Calculated properties

crystal & symmetry & system & functional & remark & result & expt. \\
\hline
W2VCo2Si4 & P3m1 & - & PET-OMat-S (machine-learned potential) & - & volume 15 Å^3/atom & - \\
PbH3F & Pnma & - & rMS-RPBEl & doubtful: it includes the strain energy of another functional's geometry & formation energy -0.1 eV atom⁻¹ & - \\
Li$_{3}$PdGa$_{3}$Sn$_{2}$ & #189 & - & PET-MAD-S 1.6 (machine-learned potential) & - & lowest optical phonon frequency at Γ (imaginary shown as negative) 73.52 cm-1 & - \\
ordered GaP$_{0.4}$As$_{0.6}$ & #119 & - & GFN1-xTB (tight binding) & - & volume 23 Å^3/atom & - \\
Ti3C2 & P-3m1 & - & DFT-PBEsol & - & volume 12 Å^3/atom & - \\
SrAcFeO4 & I4mm & spins 120° spiral & DFT-PBEsol & - & DOS near E$_{F}$ (about ±0.4 eV) 0.411 states/eV per atom; largest single-site spin moment (m$_{max}$) 3.228 μ_B; energy referenced to the calculation started from parallel spins 110.5 meV per Fe atom & - \\
Nb3Co2NiSi3 & P3m1 & - & DFT-PBEsol & - & DOS near E$_{F}$ (about ±0.2 eV) 0.483 states/eV per atom & - \\
La$_{2}$Sb$_{2}$Te$_{3}$ & #166 & - & DFT (LDA) & - & volume 32 Å^3/atom & - \\
3R-MoSe$_{2}$ & - & +2% uniaxial strain along [0001] & LAK & - & hole conductivity effective mass (directional harmonic mean) 1.013 m0 & MoSe2 (phase not stated): hole mass = 0.75 m_e (monolayer, spin-resolved, heavier of two spin-split valence bands) \\
L21 TiCu$_{2}$Al & - & - & DFT (r2SCAN) & - & unit-cell parameter a 5.983 Å; mass density 6.262 g/cm^3; average nearest-neighbor distance 2.591 Å; minimum first-shell distance around Ti 2.591 Å; distance from Ti to its farthest first-shell neighbor 2.591 Å & a = 6.024 Å \\
Zr$_{3}$WSe$_{8}$ & #166 & - & r²SCAN+rVV10 & - & DOS near E$_{F}$ (about ±0.4 eV) 0.410 states/eV per atom & - \\
Ba2RuFeO6 & Fm-3m & - & PET-OMat-S (machine-learned potential) & - & Hill-averaged shear modulus G$_{H}$ 79.38 GPa; Hill-averaged Young's modulus 201.1 GPa; stiffness matrix element C11 225.1 GPa; stiffness matrix element C12 102.8 GPa; stiffness matrix element C44 94.52 GPa; Hill-averaged Poisson ratio 0.267 & - \\
NbPt$_{4}$S$_{6}$Se$_{4}$ & #156 & +1.6% uniaxial strain along [11-20] & r²SCAN+rVV10 & - & volume 20 Å^3/atom & - \\
WCl$_{3}$Br & #12 & - & MACE-MPA-0+D3(BJ) (machine-learned potential) & - & volume 24 Å^3/atom & - \\
ordered NiMo$_{0.75}$W$_{0.25}$O$_{4}$ & #5 & - & hybrid DFT (HSE06) & - & magnetization M 0.3 Bohr magnetons per atom & - \\
InSbS$_{2}$ & #12 & - & sX-LDA & - & computed E$_{g}$^dir 1.011 eV & - \\
Ir$_{5}$Al$_{6}$ & #71 & - & DFT-PBEsol & - & lowest optical phonon frequency at Γ (imaginary shown as negative) 102.2 cm-1 & - \\
Cr3PtAu4 & P2/m & -1.2% uniaxial strain along [100] & PET-OMat-S (machine-learned potential) & - & energy difference ΔE with respect to the unstrained lattice 1.955 meV per atom; uniaxial stress σ (positive in tension) -2.655 GPa & - \\
LiCN & #62 & - & r²SCAN0 & - & computed E$_{g}$^dir 8.453 eV & - \\
TaNi$_{2}$Al$_{5}$ & #139 & - & r²SCAN+rVV10 & - & formation energy -0.5 eV atom⁻¹ & - \\
CrFeIr$_{2}$ & #47 & +2% biaxial strain in the (001) plane & DFT-PBEsol & doubtful & unit-cell parameter a 2.703 Å; b 3.680 Å; c lattice constant 5.268 Å; mass density 15.60 g/cm^3; average nearest-neighbor distance 2.633 Å; minimum first-shell distance around Cr 2.634 Å & - \\
Zr$_{4}$O$_{2}$SbS & #187 & - & vdW-DF & - & volume 17 Å^3/atom & - \\
ordered Mo$_{0.5}$W$_{0.5}$ & #129 & - & PBEsol+DMFT & - & computed energy gap 0.0 eV & - \\
vacancy-ordered double perovskite rubidium hexachloroplatinate & - & +1% biaxial strain in (001), no Poisson relaxation & DFT (r2SCAN) & without LO-TO splitting & highest Γ-point phonon frequency 336 cm-1 & - \\
BaNa$_{2}$HfSe$_{4}$ & #121 & - & DFT (r2SCAN) & - & formation energy -1.7 eV atom⁻¹ & - \\
Ag2O & Imma & - & N12 & doubtful: it includes the strain energy of another functional's geometry & formation energy 0.1 eV atom⁻¹ & Ag2O (cubic, Pn-3m): formation enthalpy = -31 kJ/mol (298 K) \\
Ir$_{3}$RuO$_{8}$ & #71 & - & hybrid DFT (HSE06) & - & formation energy -0.8 eV atom⁻¹ & - \\
ZnSnAsP & #24 & +3.6% uniaxial strain along [100] & M06-SX & - & computed energy gap 1.2 eV & - \\
ZnGaNO & Pca21 & - & WC & - & computed energy gap 1.3 eV & - \\
Li3ScBi2 & P-3m1 & - & hybrid DFT (HSE06) & doubtful: it includes the strain energy of another functional's geometry & formation energy -0.7 eV atom⁻¹ & - \\
Nb5Si3 & I4/mcm & at 12 GPa & DFT (r2SCAN) & - & computed energy gap 0.0 eV & Nb5Si3 (I4/mcm) at ambient pressure: band gap = 0 eV (metallic, no gap) \\
Ag$_{8}$Al & #139 & - & PET-OMAD-S (machine-learned potential) & - & lowest optical phonon frequency at Γ (imaginary shown as negative) 88.37 cm-1 & - \\